FeAu2In [Pmmm] | DFT (PBEsol) | formation enthalpy 0.06 eV/atom
Ca2IrNi3P4 [P-4m2] | PBEsol+DMFT | largest long-lived d-shell local moment in the paramagnetic state 0.149 Bohr magnetons | maximum instantaneous local moment of a d shell 0.997 Bohr magnetons | m*/m_band 1.165
Mg2PbZnTe4 [Pm], +0.5% uniaxial strain along [100] | DFT (r2SCAN) | maximum distance from Mg to its first-shell neighbors 2.954 Å | average transverse strain -0.115 %
ordered W0.5Mo0.5Ge0.5Si1.5 [P4mm], +0.75% biaxial strain in the (001) plane | DFT (r2SCAN) | V/N 14.0 Å^3/atom
Se [P-1], at 1 GPa | HSE06+D3(BJ) | calculated direct band gap 1.737 eV | median ħω of optical transitions 3.832 eV; vs experiment: Se (P3221) at ambient pressure: smallest direct gap = 1.95 eV (at an unstated temperature)
SrN6 [P21/m], on the lattice of BaN6 | DFT (PBEsol) | bulk modulus B 18 GPa; vs experiment: unstrained SrN6 (Fddd): bulk modulus = 49.1 GPa
CrB-type MnB, +1.6% biaxial strain in the (010) plane | HISS | DOS within ~0.2 eV of E_F 0.239 states/eV per atom | spin polarization near the Fermi level -20.42 % | max. atomic spin moment m_s 2.944 Bohr magnetons
MgPbSn2Se4 [P2/m], +1.8% shear strain between [100] and [010] | SG4 | E_strained − E_unstrained 0.713 meV/atom | shear stress component 0.503 GPa
C5H9NO6S [P-1], -1.5% uniaxial strain along [001] | r²SCAN+D4 | calculated energy gap 3.40 eV
permingeatite (Cu3SbSe4), -1.5% biaxial strain in the (110) plane | BEEF-vdW | DOS within ~0.2 eV of E_F 0.289 states/eV per atom
BaHfS3 [R-3] | MACE-MPA-0 (machine-learned potential) | lowest zone-center optical phonon frequency (negative if imaginary) 66.26 1/cm
MgIn2 [I4/mmm], +1.5% uniaxial strain along [110] | DFT (PBEsol) | V/N 23.5 Å^3/atom
InSc2Al4N7 [R3m] | DFT (r2SCAN) | density 3.970 g cm⁻³ | average nearest-neighbor distance 1.941 Å | unit-cell parameter a 3.243 Å | c 56.60 Å | average Sc-site bond length (4 nearest neighbors) 2.065 Å
CS14 [R-3m], at 1 GPa | rVV10 | lowest zone-center optical phonon frequency (negative if imaginary) 36.73 1/cm
Ni2Cu3Au3 [P2/m] | PBEsol+DMFT | calculated energy gap 0.00 eV
LaInSe2 [R3m] | DFT (r2SCAN) | formation enthalpy -1.53 eV/atom